Simulation summary

## ordered W0.5Mo0.5Te2, two-dimensional (2D) nanosheet, +1.5% uniaxial strain in its plane, at right angles to a shortest lattice vector
DFT (PBEsol) results
unit cell dimension a: 3.485 angstrom
lattice parameter b: 6.143 angstrom
avg. NN distance r_NN: 2.708 angstrom
vertical height h between the lowest and highest atoms: 3.596 angstrom
minimum first-shell coordination distance d_min of W: 2.711 angstrom
distance from tungsten to the furthest atom in its first coordination sphere: 2.718 angstrom

## ordered SrZr0.5Ti0.5O3 (space group Fm-3m, cubic)
DFT (PBEsol) results
unit cell dimension a: 8.009 angstrom
density: 5.305 g/cm3
avg. NN distance r_NN: 2.133 angstrom

## VW4N5 (space group P-6m2, hexagonal), -2.25% biaxial strain in the (0001) plane
DFT (PBE) results
unit cell dimension a: 2.792 angstrom
c-axis length: 14.45 angstrom
density: 14.58 g/cm3
avg. NN distance r_NN: 2.148 angstrom
minimum first-shell coordination distance d_min of N: 2.092 angstrom
distance from nitrogen to the furthest atom in its first coordination sphere: 2.225 angstrom

## PbZnSiS4 (space group R3m, rhombohedral), at 3 GPa
PBE+D3(BJ) results
unit cell dimension a: 3.485 angstrom
c-axis length: 40.90 angstrom
density: 4.968 g/cm3
avg. NN distance r_NN: 2.395 angstrom
minimum first-shell coordination distance d_min of Pb: 2.612 angstrom
distance from lead to the furthest atom in its first coordination sphere: 2.612 angstrom

## Hg2ZnSTe2 (space group Imm2, orthorhombic)
DFT (PBEsol) results
unit cell dimension a: 4.316 angstrom
lattice parameter b: 4.385 angstrom
c-axis length: 18.40 angstrom
density: 7.190 g/cm3
avg. NN distance r_NN: 2.608 angstrom

## PdRuCo8 (space group P2/m, monoclinic), -2% biaxial strain in the (010) plane
DFT (PBEsol) results
unit cell dimension a: 6.034 angstrom
lattice parameter b: 2.568 angstrom
c-axis length: 7.316 angstrom
density: 10.30 g/cm3
avg. NN distance r_NN: 2.404 angstrom
minimum first-shell coordination distance d_min of Pd: 2.485 angstrom

## LiV3Mn2O8 (space group C2/m, monoclinic)
PBE+U results
unit cell dimension a: 10.42 angstrom
lattice parameter b: 6.097 angstrom
c-axis length: 6.107 angstrom
angle between the a and c axes of the conventional cell: 125.4 deg

## RbLaS2 (space group R-3m, rhombohedral), +1% biaxial strain in the (0001) plane
DFT (PBE) results
unit cell dimension a: 4.368 angstrom
c-axis length: 22.88 angstrom
density: 3.802 g/cm3
avg. NN distance r_NN: 3.055 angstrom
minimum first-shell coordination distance d_min of La: 2.932 angstrom
distance from lanthanum to the furthest atom in its first coordination sphere: 2.932 angstrom
measured: unstrained RbLaS2 (R-3m): a = 4.296, c = 22.93 Å (293 K, diffraction)

## MnWF6 (space group R-3), +0.8% biaxial strain in the (0001) plane
DFT (PBE) results
unit cell dimension a: 5.689 angstrom
c-axis length: 14.22 angstrom
density: 4.408 g/cm3
avg. NN distance r_NN: 2.004 angstrom
minimum first-shell coordination distance d_min of F: 1.987 angstrom
distance from fluorine to the furthest atom in its first coordination sphere: 2.121 angstrom

## Fe3NiAs8 (space group P2/m, monoclinic)
DFT (PBE) results
unit cell dimension a: 5.262 angstrom
lattice parameter b: 2.976 angstrom
c-axis length: 11.95 angstrom
angle between the a and c axes of the conventional cell: 90.00 deg

## wurtzite MgO (space group P63mc), -2.4% uniaxial strain along [1-100]
DFT (PBEsol) results
unit cell dimension a: 3.247 angstrom
c-axis length: 5.086 angstrom
density: 2.840 g/cm3
avg. NN distance r_NN: 1.967 angstrom
minimum first-shell coordination distance d_min of O: 1.967 angstrom
distance from oxygen to the furthest atom in its first coordination sphere: 1.988 angstrom
measured: unstrained MgO (periclase, cubic, Fm-3m): density = 3.6 g/cm³

## ordered HfMo0.5W0.5Fe4 (space group P3m1, trigonal)
DFT (PBEsol) results
remark: doubtful
unit cell dimension a: 4.705 angstrom
c-axis length: 7.789 angstrom
density: 12.05 g/cm3
avg. NN distance r_NN: 2.459 angstrom

## BiCoS3 (space group P4mm, tetragonal), -2% uniaxial strain along [001]
DFT (PBEsol) results
unit cell dimension a: 4.100 angstrom
density: 6.244 g/cm3
avg. NN distance r_NN: 2.294 angstrom
minimum first-shell coordination distance d_min of Bi: 2.799 angstrom
distance from bismuth to the furthest atom in its first coordination sphere: 3.050 angstrom
avg. transverse strain ε_T: 0.964 %

## praseodymium cuprate (Pr2CuO4) (space group I4/mmm, tetragonal)
DFT (PBEsol) results
unit cell dimension a: 3.910 angstrom
c-axis length: 11.71 angstrom
density: 7.594 g/cm3
avg. NN distance r_NN: 2.158 angstrom
minimum first-shell coordination distance d_min of Pr: 2.310 angstrom
distance from praseodymium to the furthest atom in its first coordination sphere: 2.589 angstrom
measured: a = 3.95, c = 12.17 Å (tetragonal)

## Ta2Cr3NbC6 (space group Pmmm), +0.75% uniaxial strain along [010]
DFT (PBEsol) results
unit cell dimension a: 3.055 angstrom
lattice parameter b: 4.321 angstrom
c-axis length: 9.163 angstrom
density: 9.374 g/cm3
avg. NN distance r_NN: 2.155 angstrom
minimum first-shell coordination distance d_min of Nb: 2.160 angstrom

## ordered Ga0.125Al0.875N (space group P3m1, trigonal)
DFT (PBEsol) results
unit cell dimension a: 3.122 angstrom
c-axis length: 20.05 angstrom
density: 3.638 g/cm3
avg. NN distance r_NN: 1.897 angstrom